Simulation summary

formula & symmetry & case & method & result & measured \\
\hline
CrTa3S6 & P6322 & (0001) surface & r2SCAN meta-GGA & adsorption energy of intact NH₃ (r²SCAN) -1.42 eV & - \\
Sb₄SiTe₇ & #164 & - & optB86b-vdW & density 6.26 g/cm3; decomposition energy (negative if stable) 40 meV per atom & - \\
CaLa2Te4 & I-42d & - & r²SCAN+rVV10 & density 6.11 g/cm3; decomposition energy (negative if stable) 20 meV per atom; atomization energy per atom 4.81 eV per atom & - \\
orthorhombic perovskite lanthanum yttrium oxide & - & - & HSE06 hybrid DFT & HSE06 minimum same-k energy spacing from the lowest conduction band to the next near the conduction band minimum (up to 5 eV) 0.05 eV & - \\
MoCa₂O₄ & #61 & - & r2SCAN meta-GGA & magnetic moment per atom 0.0 μ_B/atom & - \\
HfZnN₂ & #156 & interstitial Au (Auᵢ) & r²SCAN, against HSE06's band edges & depth of the defect's deepest level from the nearer band edge 0.23 eV & - \\
Li2BaIn & Pmmn & - & r2SCAN meta-GGA & mean atomic volume 30 Å^3/atom & - \\
La2Te & R-3m & - & r²SCAN+rVV10 & largest site-resolved magnetic moment 0.20 μB; μ_0M_s 0.00 T; magnitude of the spin polarisation P at the Fermi energy 0.00 %; energy advantage of parallel spin alignment over the best alternative arrangement -32 meV per magnetic atom & - \\
olivine-type Mn₂SiS₄ & - & - & HSE06 hybrid DFT & computed Eg 2.5 eV & - \\
ordered PbBr₀.₅Cl₁.₅ & #12 & - & r²SCAN+rVV10 & G-modulus 5 GPa; Young modulus 14 GPa & - \\
AuInSe2 & I-42d & - & r2SCAN meta-GGA & magnetic moment per atom 0.0 μ_B/atom & - \\
Rh₂Gd & #227 & (211) facet & r2SCAN meta-GGA & surface formation energy 1.9 J/m2 & - \\
LiLaO2 & P21/c & - & r2SCAN meta-GGA & heat of formation -3.0 eV per atom & - \\
PdDy₂Tb & #62 & (110) facet & DFT (PBEsol) & surface formation energy 1.2 J/m2 & - \\
SnAg₃Te₄ & #121 & - & r2SCAN meta-GGA & density 6.04 g/cm3; decomposition energy (negative if stable) 9 meV per atom; atomization energy per atom 2.75 eV per atom; DOS(EF) 0.55 per eV per atom & - \\
ZrW2O8 & P-3m1 & - & optB86b-vdW & computed Eg 3.5 eV & ZrW2O8 (P213): band gap 4.0 eV \\
Al₂₃B₅₀ & #2 & - & r2SCAN meta-GGA & elongation of the Wulff shape 1.05; equilibrium crystal shape (ECS) flatness 1.43; percentage of total facet area from the dominant form in the equilibrium morphology 13 %; mean surface energy of the equilibrium morphology 1.937 J/m2; nanoparticle formation energy (size 5 nm) 0.069 eV per atom; sphericity of the Wulff shape 0.92 & - \\
AlZnBS₄ & #82 & (110) facet & band alignment in G0W0 (on r²SCAN's bands) & ionization energy (G0W0) 8.07 eV; EA (G0W0, most stable surface) 3.43 eV & - \\
SnBi₃S₆ & #36 & (131) facet & r2SCAN meta-GGA & adsorption energy of intact H₂ (r²SCAN) -0.05 eV & - \\
A-type Y2O3 & P-3m1 & - & r2SCAN meta-GGA & G-modulus 52 GPa; Young modulus 141 GPa & Y2O3 (Ia-3): shear modulus 65 GPa; Y2O3 (cubic, Ia-3): Young's modulus 179 GPa (ceramic) \\
Ag3Sn4Se8 & C2/m & (010) surface & r²SCAN+rVV10 & surface formation energy 0.4 J/m2 & - \\
ordered inverse spinel magnesium orthostannate & #91 & - & HSE06 hybrid DFT & computed Eg 4.8 eV & - \\
Li2CuCo2O6 & C2/m & - & r²SCAN+U & mean atomic volume 9 Å^3/atom & - \\
BiInS2 & Cmcm & - & r²SCAN+rVV10 & density 6.38 g/cm3; decomposition energy (negative if stable) 182 meV per atom; atomization energy per atom 3.24 eV per atom; DOS(EF) 0.11 per eV per atom & - \\